DFT results

When ordered In0.25Al0.5Ga0.25As0.5Sb0.5 (Pm) is calculated with PET-OMAD-S (machine-learned potential) (remark: without LO-TO splitting), the highest-frequency Γ mode without LO–TO splitting is 343 1/cm.

We ran r2SCAN+D3(BJ) on Sn2ZrS4Se2 (P3m1) (+3% strain along the [11-20] axis, no transverse cell relaxation) (remark: without LO-TO splitting) and found that its highest-frequency Γ mode without LO–TO splitting is 339 1/cm.

When InS (Pnnm) (-4.5% biaxial strain in the (010) plane, other dimensions held) is calculated with DFT (r2SCAN) (remark: without LO-TO splitting), the highest-frequency Γ mode without LO–TO splitting is 342 1/cm. When unstrained InS (Pnnm) is measured, the highest zone-centre phonon is 317.6 cm⁻¹ (single crystal, 300 K, Raman scattering).

When Hf6CNO (P312) (-4.5% uniaxial strain along [1-100], other dimensions held) is calculated with DFT (PBEsol) (remark: without LO-TO splitting), the highest-frequency Γ mode without LO–TO splitting is 657 1/cm.

When Zn4CsP2As (P4/mmm) (cell parameters taken from CsCd4P2As) is calculated with DFT (PBEsol) (remark: without LO-TO splitting), the highest-frequency Γ mode without LO–TO splitting is 242 1/cm.

We ran non-SCC DFTB (tight binding) on 15R-SiC (+1.6% strain along the [11-20] axis, no transverse cell relaxation) (remark: without LO-TO splitting) and found that its highest-frequency Γ mode without LO–TO splitting is 785 1/cm. In experiments on unstrained SiC (15R, R3m), the highest zone-centre phonon is 965 cm⁻¹ (Raman).

When WPtAg (P4/nmm) (+2.4% biaxial strain in the (001) plane) is calculated with DFT (r2SCAN) (remark: without LO-TO splitting), the highest-frequency Γ mode without LO–TO splitting is 213 1/cm.

When AuBaGe3 (I4mm) is calculated with DFT (r2SCAN) (remark: without LO-TO splitting), the highest-frequency Γ mode without LO–TO splitting is 198 1/cm.